First-principles data

Formula	Symmetry	System	lab value	Theory	Remark	Result
GdCuAl4Ge2	R-3m	-	-	SevenNet-l3i5 (machine-learned potential)	-	lowest optical phonon at the zone centre (negative if imaginary) 51.54 cm⁻¹
Ta7Ni	I4/mmm	-	-	DFT-r2SCAN	-	density of states within about 0.2 eV of the Fermi level 0.701 states/eV per atom
γ-manganese monosulfide	P63mc	at 4.5 GPa	MnS (F-43m) at ambient pressure: volume = 21.95 Å³/atom (diffraction)	SevenNet-0 (machine-learned potential)	not the ground state	volume 20.8 Å³/atom
Ba2UNiO6	Fm-3m	-	-	PBEsol+U	-	magnetic moment 0.20 μB/atom
rock-salt GaTe	Fm-3m	-	GaTe (C2/m): volume = 29.94 Å³/atom (diffraction)	DFT-r2SCAN	-	volume 25.2 Å³/atom
HfZr5C3N3	Cm	under biaxial strain of -3.6% in the (001) plane, other dimensions fixed	-	PET-MAD-S 1.6 (machine-learned potential)	-	energy relative to the unstrained cell 60.10 meV/atom; mean in-plane stress, positive in tension -23.44 GPa
Sc2Ni2Ge3	Cmcm	-0.5% isotropic strain within the (001) plane	-	DFT-r2SCAN	-	longest distance from Ni to its first shell of neighbours 2.879 Å; strain normal to the (001) plane 0.334 %
FeCo2Ni	P4/mmm	-	-	DFT-r2SCAN	-	volume 11.0 Å³/atom
Y4Ag2ZnGa	R-3m	-	-	PET-OMat-S (machine-learned potential)	-	shear modulus (Hill average) 27.61 GPa; Young's modulus (Hill average) 72.19 GPa; elastic constant C11 104.0 GPa; elastic constant C12 44.70 GPa; elastic constant C13 39.43 GPa; elastic constant C33 106.7 GPa
Sn6NO	R-3	-	-	DFT-HSE06	-	volume 21.5 Å³/atom
CuPt-ordered Ga2PAs	-	at 2 GPa	-	CHGNet 0.3.0 (machine-learned potential)	without LO-TO splitting	highest zone-center phonon 274 cm-1
tetragonal ZnV2O4	-	-	-	WC	doubtful: it includes the strain energy of another functional's geometry	formation energy -2.08 eV/atom